r2SCAN+D3(BJ) run on Al2Se5 (C2/m), at 3 GPa finished: lattice parameter a = 12.13 Å, lattice constant b = 3.723 Å, lattice constant c = 8.580 Å, D_calc = 4.725 g/cm3, average nearest-neighbor distance = 2.394 Å, shortest Al–neighbor distance in the first coordination shell = 2.321 Å
PET-OMat-S (machine-learned potential) run on Co2 Cu1 Ru2 (I4mm) (remark: without LO-TO splitting) finished: highest phonon wavenumber at q = 0 (without LO–TO splitting) = 260 cm^-1
PBEsol run on WOs2Ga (P4/mmm) finished: computed band gap = 0.0 eV
r²SCAN run on Ce1 Ni2 P2 (I4/mmm), +1.6% biaxial strain parallel to (100), zero out-of-plane strain finished: E_strain = 7.214 meV/atom, direction-averaged in-plane stress σip (positive for tension) = 4.916 GPa
vdW-DF-cx run on WIr2Ga (P4/mmm) finished: formation energy = -0.4 eV per atom
rVV10 run on C14H10Sb4 (P-1) (remark: doubtful: the k-mesh, or the interpolation on it, may be too coarse) finished: V/N = 13 Å3/atom
HSE06 run on cadmium metaborate (I4/m), uniaxially strained by -1.2% along [001] finished: average strain perpendicular to the loading direction = 0.003 %
vdW-DF-cx run on cementite-type nickel carbide finished: mean density of states in a window of roughly ±0.4 eV centred on EF = 0.702 states/eV per atom
PET-OMat-S+D3(BJ) (machine-learned potential) run on Al3 S1 Se2 (P3m1), using the Ga3Se2S cell parameters finished: bulk modulus = 34 GPa
HSE06+D3(BJ) run on ordered Hf0.75Ti0.25Se2 (R-3m), using the Hf3TiS8 cell parameters finished: computed band gap = 0.0 eV
HSE06+D3 run on C28H32HgO9 (C2) finished: V/N = 9 Å3/atom
HSE06+D3 run on C7H8Cl2O4 (C2) finished: computed smallest valence-to-conduction band gap at the same k-point = 5.352 eV
GW (G₀W₀@r2SCAN) run on orthorhombic AgCNS (Pnnm), +1% uniaxial strain along [001] finished: computed band gap = 3.9 eV [lab value: AgCNS (C2/c): band gap = 3.4 eV (powder, nanostructure, diffuse reflectance)]
r2SCAN+D3(BJ) run on ordered HfS0.5Se1.5 (P3m1), biaxially strained by -2% in the (0001) plane finished: V/N = 24 Å3/atom
HSE06 run on Cd3 N4 W1 (I-42m) finished: computed band gap = 2.1 eV
MACE-MPA-0 (machine-learned potential) run on Mg1 Pb3 Se2 Te2 (Cmmm) finished: V/N = 31 Å3/atom